DFT results

DFT-HSE06 predicts that monoclinic CsFH (C2/m, no. 12) has a theoretical band gap of 7.36 eV.

MACE-MPA-0 (machine-learned potential) predicts that paramontroseite vanadium dioxide (Pnma, no. 62) (-2% (001) biaxial strain) has a volume of 11.3 Å³/atom. In the lab, unstrained VO2 (Pnma) shows a volume of 11.21 Å³/atom (diffraction).

rVV10 predicts that tetragonal Mo2Ru4Si5Ti (I4/mmm, no. 139) (remark: doubtful: it includes the strain energy of another functional's geometry) has an energy of mixing from Ti3MoRu2 and Si3MoRu2 in the P4/mmm structure of -68.82 meV/atom.

DFT-r2SCAN predicts that rhombohedral MoTa4 (R-3m, no. 166) (uniaxial [11-20] strain of +0.75%) has a density of states within about 0.2 eV of the Fermi level of 1.010 states/eV per atom, an energy relative to the unstrained cell of 0.529 meV/atom and a uniaxial stress, positive in tension of 1.367 GPa.

DFT-r2SCAN predicts that tetragonal Cu3Hf2Rh (P4mm, no. 99) (under 4 GPa pressure) has a lowest optical phonon at the zone centre (negative if imaginary) of 79.12 cm⁻¹.

DFT-r2SCAN predicts that monoclinic ordered Ba0.5Sr0.5YSe3 (Cm, no. 8) has a hole mass (harmonic mean over directions) of 0.786 m_e.

DFT (LDA) predicts that rhombohedral AgO2Pd (R-3m, no. 166) (remark: doubtful: it includes the strain energy of another functional's geometry) has an energy of formation of -0.51 eV/atom.

DFT-PBEsol predicts that trigonal CdSe6Zn5 (P3m1, no. 156) (remark: without LO-TO splitting) has a top optical phonon of 240 cm-1.

DFT-r2SCAN predicts that trigonal ordered Mg1.5Zn0.5GeO4 (P-3m1, no. 164) (remark: without LO-TO splitting) has a top optical phonon of 805 cm-1.

vdW-DF-cx gives HfSnSe4 (P2/m) a density of states within about 0.4 eV of the Fermi level of 0.279 states/eV per atom.

DFT (LDA) gives orthorhombic CaF2 (calcium fluoride) (Pnnm, no. 58) an energy relative to the fluorite structure of 105.3 meV/atom.

DFT-r2SCAN gives monoclinic ordered CdGeAs0.5PSb0.5 (C2, no. 5) a mean electron mass of 0.04 m_e.

rVV10 predicts that monoclinic S5SeTi2Zr (Cm, no. 8) has a volume of 21.4 Å³/atom.

DFT-PBEsol predicts that LuAlWO6 (P312) has a hole mass (harmonic mean over directions) of 1.670 m_e, a shear modulus (Hill average) of 84.79 GPa, a Young's modulus (Hill average) of 218.5 GPa, an elastic constant C11 of 331.2 GPa and an elastic constant C12 of 139.8 GPa.

PBEsol+U gives cubic double perovskite MnO6Sr2W a net moment of 0.50 μB/atom.

DFT-r2SCAN gives rhombohedral Al4Bi2InP3 (R3m, no. 160) a density of 4.718 g/cm³, a mean distance to the nearest neighbour of 2.457 Å, a lattice constant a of 4.174 Å, a lattice constant c of 51.34 Å and a mean distance from the Bi site to its 4 nearest neighbours of 2.686 Å.